Calculated properties

crystal & symmetry & system & functional & remark & net magnetization [μ_B/atom] & observed \\
\hline
Mn$_2$K$_2$RbF$_7$ & I4/mmm & +0.5% biaxial strain parallel to (001) & PBE0 & not the ground state & 0.83 & - \\
Mn$_2$Ba$_3$O$_8$ & R$\bar{3}$m & uniaxial [0001] strain of +1.5% & WC & - & 0.31 & - \\
CrVO2S2 & Cmmm & - & LAK & - & 0.50 & - \\
NiPtFe$_2$ & Pmmm & -1.6% biaxial strain parallel to (010) & WC & - & 1.56 & - \\
ZnCu$_3$NiCo$_3$ & P$\bar{6}$m2 & at a pressure of 8 GPa & GGA-PBEsol & - & 0.61 & - \\
FePt5 & P-3m1 & - & WC & - & 0.59 & - \\
Mn & Im$\bar{3}$m & - & GGA-PBEsol & - & 0.64 & - \\
Mn2STe & P3m1 & - & GGA-PBE & - & 0.00 & - \\
BaCa2Co6O12 & P-6 & - & PBE+U & - & 0.00 & - \\
Fe4B6O15 & R3 & - & r²SCAN & - & 0.40 & - \\
Pd$_4$Co$_2$Fe & R$\bar{3}$m & - & GGA-PBEsol & - & 1.13 & - \\
Ti2VNb6O21 & Cm & - & PBE+U & - & 0.03 & - \\
PtNi & P2 & uniaxial [001] strain of +1.6% & GGA-PBE & - & 0.51 & unstrained Ni0.5Pt0.5 (alloy, Fm-3m): saturation moment per atom 0.22 μB (average moment per atom) \\
Ru2CoSn & Fm-3m & - & rev-vdW-DF2 & - & 0.60 & - \\
VCs$_2$P$_2$ & Ibam & - & GGA-PBE & - & 0.20 & - \\
B2 AlFe & - & - & GGA-PBEsol & - & 0.34 & - \\
Al$_8$Cu$_3$Pt$_2$Co$_3$ & Pmm2 & - & GGA-PBEsol & - & 0.07 & - \\
HfTaNbVO8 & Cmm2 & - & BLYP & - & 0.24 & - \\
SrRuO3 & I4/mcm & -2.4% biaxial strain in the (001) plane, other dimensions held & PW91 & - & 0.33 & unstrained SrRuO3 (orthorhombic): saturation moment per atom 0.28 μB (low temperature) \\
Fe & I4/mmm & -3% biaxial (100) strain at constant perpendicular cell length & GGA-PBEsol & - & 0.00 & Fe (bct, I4/mmm): saturation moment per atom 2.2 μB (40 K, 0.8 nm film on MgO(001), Au capped, polarised neutron reflection) \\
PdCo$_2$ & Immm & -3% biaxial strain parallel to (001) & GGA-PBE & - & 1.27 & - \\
TiVO4 & Pmn21 & +1% biaxial strain in the (001) plane & PBE+U & - & 0.17 & - \\
Cu$_2$AgCo & C2/m & - & LDA & - & 0.38 & - \\
CrTiHfN3 & P3m1 & - & PW91 & - & 0.00 & - \\
Co$_4$BaAs$_6$ & C2/c & - & GGA-PBE & - & 0.00 & - \\
LaCeBr6 & P-6 & +1.5% uniaxial strain along [0001] & GGA-PBE & - & 0.12 & - \\
PdCo$_3$B$_2$ & Fmm2 & - & r²SCAN & - & 0.71 & - \\
Li$_3$IrN & Pm$\bar{3}$m & - & r²SCAN & - & 0.57 & - \\
NbFeCa$_2$O$_6$ & P4/mmm & - & GGA-PBE & - & 0.37 & - \\
VSn2Se6 & P-3m1 & +3.38% shear strain between [1-100] and [0001] & vdW-DF-C09 & - & 0.13 & - \\
CoFeLa$_2$O$_6$ & P$\bar{1}$ & - & PBE+U & - & 0.70 & - \\
CoCdO$_2$ & R$\bar{3}$m & - & r²SCAN & - & 0.75 & - \\